| Crystal | Symmetry | Case | Theory | Computed energy gap [eV] | measured |
|---|---|---|---|---|---|
| W2V2CN3 | Pm | on the lattice of Nb2V2CN3 | HISS | 0.00 | - |
| hexagonal BMg3N3 | P6_3/mmc | at p = 4 GPa | DFT (LDA) | 1.46 | - |
| tetragonal Cd2GeTe4 | I-4 | - | DFT-HSE06 | 1.32 | - |
| monoclinic ordered In2Se2.5S0.5 | Cm | -1.2% strain applied along the [010] axis | optB88-vdW | 0.60 | - |
| orthorhombic GeS | - | - | DD-RSH-CAM | 1.71 | band gap = 1.65 eV |
| trigonal Ga4In2PSb5 | P3m1 | - | HISS | 0.50 | - |
| monoclinic S3Sb2 | P2_1/c | - | HSE06+D3(BJ) | 2.29 | S3Sb2 (orthorhombic stibnite, Pnma): band gap = 1.7 eV (single crystal, optical absorption) |
| BaMnWO6 | P312 | +1% uniaxial strain along [11-20] | HSEsol | 3.58 | - |
| cubic CaHgNi4 | F-43m | - | LAK | 0.00 | - |
| tetragonal CuRhSi2Y | I-4m2 | - | DFT-HSE06 | 0.00 | - |
| monoclinic ordered Hf0.75Zr0.25O2 | P2/m | - | HSE12 | 5.92 | - |
| ZnSiN2 | I-42d | - | DFT-HSE06 | 4.60 | - |
| rhombohedral CuSeTeY | R-3m | - | GAM | 1.30 | - |
| monoclinic Br6Ge2Pb | C2/m | - | GW (G0W0 from HSE06) | 3.53 | - |
| γ′-Co3Nb | - | - | mBEEF | 0.00 | - |
| rhombohedral HfSe2 | R-3m | at p = 1 GPa | MS2 | 0.43 | HfSe2 (1T octahedral layered, P-3m1) at ambient pressure: band gap = 1.13 eV |